{"compound": "CaMgGe2O6", "space_group": "R3, no. 146", "method": "DFT-r2SCAN", "electron effective mass [m_e]": 0.38}
{"compound": "cesium bismuth chloride (Cs3BiCl6)", "space_group": "Fm-3m, no. 225", "method": "DFT-r2SCAN", "ε_elec from r2SCAN": 2.67}
{"compound": "K5SbS4Cl2", "space_group": "Amm2, no. 38", "method": "r2SCAN+rVV10", "density [g/cm³]": 2.25, "E_hull (compound itself excluded from the hull) [meV/atom]": 54, "E_coh per atom [eV/atom]": 3.29}
{"compound": "intermetallic LiCaPb", "space_group": "P-6m2, no. 187", "method": "DFT-r2SCAN", "formation energy from the elements [eV/atom]": -0.6}
{"compound": "γ-GaSe", "method": "optB86b-vdW", "net spin moment [μ_B/atom]": 0.0}
{"compound": "CaSmCuNiO6", "space_group": "R3", "method": "DFT-r2SCAN", "remark": "4f moments left out", "largest atomic magnetic moment [μ_B]": 0.77, "μ0M [T]": 0.00, "FM stabilisation energy against the most favourable competing order [meV per magnetic atom]": -35}
{"compound": "Na2CaRhSi", "space_group": "P4/nmm", "method": "DFT-r2SCAN", "net spin moment [μ_B/atom]": 0.0}
{"compound": "CaHfO3", "space_group": "R3c", "method": "DFT-r2SCAN", "net spin moment [μ_B/atom]": 0.0}
{"compound": "thorium osmium silicide (Th2OsSi3)", "space_group": "Imm2, no. 44", "method": "r2SCAN+rVV10", "volume [Å3/atom]": 21}
{"compound": "strontium rhodium hydride (SrRhH3)", "space_group": "Pm-3m, no. 221", "method": "DFT-PBEsol", "net spin moment [μ_B/atom]": 0.0}
{"compound": "lithium platinum antimonide (Li5Pt3Sb3)", "space_group": "I-4m2, no. 119", "system": "anion: Sb", "method": "DFT-r2SCAN", "hydrolysis energy (forming SbH3) [eV per H₂O]": -0.60}
{"compound": "Be2BC", "space_group": "R3m, no. 160", "method": "DFT-r2SCAN", "net spin moment [μ_B/atom]": 0.0}
{"compound": "intermetallic CaCuZn", "space_group": "Pnma, no. 62", "system": "wavelength: 555, thickness: 10", "method": "DFT-PBEsol", "lowest plasma energy ħω_p over all polarisations [eV]": 4.23, "principal plasma energy ratio ħω_p,mid/ħω_p,max": 0.77, "reflectance at 555 nm [%]": 73, "plasmonic quality factor −ε1/ε2 at 555 nm": 1.14, "lightness in CIE L*a*b* colour space": 88, "a* (CIE 1976 L*a*b*)": -5}
{"compound": "intermetallic Na2Tl", "space_group": "Cmcm, no. 63", "method": "DFT-r2SCAN", "volume [Å3/atom]": 28, "lab value": "Na2Tl (C2221): volume 30.14 Å³/atom (diffraction)"}
{"compound": "monoclinic RbTaO3", "method": "DFT-r2SCAN", "density [g/cm³]": 6.27, "E_hull (compound itself excluded from the hull) [meV/atom]": -14, "E_coh per atom [eV/atom]": 6.30}
{"compound": "KNaTeO4", "space_group": "Pmc21", "method": "DFT-HSE06", "calculated energy band gap [eV]": 3.5}
{"compound": "NbPt2", "space_group": "Immm", "method": "r2SCAN, from the Fermi surface", "⟨ωp⟩ [eV]": 6.33}
{"compound": "dysprosium copper sulfide (DyCuS2)", "space_group": "R-3m, no. 166", "system": "element: Cu", "method": "PBEsol, harmonic", "lowest zone-centre optic phonon frequency in PBEsol (negative values denote imaginary modes) [cm⁻¹]": 64, "ω_max(Γ) (PBEsol, no NAC) [cm⁻¹]": 430, "lowest phonon frequency at cell-doubling q-points (PBEsol, negative if imaginary) [cm⁻¹]": -11, "largest imaginary phonon frequency from PBEsol (shown as negative, 0 if none) [cm⁻¹]": -11, "PBEsol highest phonon frequency ω_max [cm⁻¹]": 449}
{"compound": "SrCdSbH", "space_group": "P3m1, no. 156", "method": "DFT-r2SCAN", "formation energy from the elements [eV/atom]": -0.7}
{"compound": "Sn2O3", "space_group": "P21/c", "method": "DFT-r2SCAN", "density [g/cm³]": 6.18, "E_hull (compound itself excluded from the hull) [meV/atom]": 10, "E_coh per atom [eV/atom]": 4.68}
{"compound": "Zr5Pb3As", "space_group": "P63/mcm", "method": "PBEsol, at 300 K with vibrations", "vibrationally corrected PBEsol equilibrium volume at room temperature [Å3/atom]": 21.79}
{"compound": "actinium copper germanide (Ac3Cu2Ge4)", "space_group": "C2/m, no. 12", "method": "DFT-r2SCAN", "volume [Å3/atom]": 24}
{"compound": "sodium thallium oxide (NaTlO)", "space_group": "R-3m, no. 166", "method": "r2SCAN+rVV10", "formation energy from the elements [eV/atom]": -1.0}
{"compound": "intermetallic PtInAl", "space_group": "F-43m, no. 216", "method": "DFT-r2SCAN", "volume [Å3/atom]": 20}